First-principles data

We ran DFT-r2SCAN on LiPd2Cu (Fm-3m, No. 225) and found that its enthalpy of formation is -0.28 eV per atom.

When RbAgH2 (Immm) is calculated with DFT-r2SCAN, the magnetization M is 0.00 μB per atom.

We ran DFT-HSE06 on Ge2SeS (P21/m) and found that its calculated bandgap is 1.44 eV. Experimentally, Ge2SeS (alloy, Pnma) has a band gap of 1.38 eV (polarised absorption and photoreflectance).

We ran DFT-r2SCAN on bonaccordite (Ni2FeO2(BO3)) and found that its maximum local magnetic moment is 3.85 μB, its magnetic polarization J is 0.42 T and its lowest energy among non-FM spin configurations, referenced to FM is -68 meV per magnetic atom.